Simulation summary

According to HSE06, tetragonal Ti3Nb2Cu [P4/mmm] (remark: doubtful: it includes the strain energy of another functional's geometry) has a ΔEf of 0.1 eV per atom.
At the r2SCAN level, tetragonal Hf3SnO8 [I-42m] (+1.2% biaxial strain in the (001) plane) shows a lowest optical phonon frequency at Γ (imaginary shown as negative) of 47.50 cm-1, an average high-frequency dielectric constant of 4.699, a n∞ (orientational average) of 2.168 and an optical anisotropy Δn (ne − no) of -0.111.
According to r2SCAN+rVV10, tetragonal Ti2Co [I4/mmm] (at 2 GPa) has a mean atomic volume of 14 Å³/atom. When Ti2Co (Fd-3m) at ambient pressure is measured, the volume is 12.70 Å³/atom (diffraction).
According to LMBJ, orthorhombic CdZn2Te3 [C2221] has an electron effective mass of 0.15 mₑ.